Simulation summary

Task: estimate the MS-B86bl result for CoPt2Ni9 in P4/mmm.
Answer: theoretical VBM–CBM gap 0.00 eV

Task: estimate the SOGGA result for Si₅Ge₆C in P3m1 (-0.75% uniaxial strain along [0001]).
Answer: theoretical VBM–CBM gap 0.00 eV

Task: estimate the HSE03 result for AuFe₈ in Immm (no spin).
Answer: theoretical VBM–CBM gap 0.00 eV

Q: What does DFT (PBEsol) give for NiCo₂TiSi₅ in P3m1 (+0.8% uniaxial strain along [11-20])?
A: The average volume per atom is 13.1 Å^3/atom.

Task: estimate the rVV10 result for CS₂ in P4₂/mnm.
Answer: isotropic shear modulus μ (Hill approximation) 1.79 GPa, VRH Young's modulus 4.97 GPa, c11 7.87 GPa, c12 7.40 GPa and c13 6.75 GPa

Q: What does r²SCAN-L give for FeNi₃ in Pmmm?
A: The average volume per atom is 10.9 Å^3/atom.
In the lab, FeNi3 (Pm-3m) shows a volume of 11.14 Å³/atom (diffraction).

Task: estimate the r2SCAN meta-GGA result for ordered Ta₀.₅Nb₀.₅Mo in Pmmm.
Answer: wavenumber of the lowest-lying optical phonon at the Brillouin zone centre (negative if imaginary) 154.7 cm-1

Task: estimate the HSE06 hybrid DFT result for La3ScPt4 in P4/mmm (on the lattice of Ca3ScPt4).
Answer: theoretical VBM–CBM gap 0.00 eV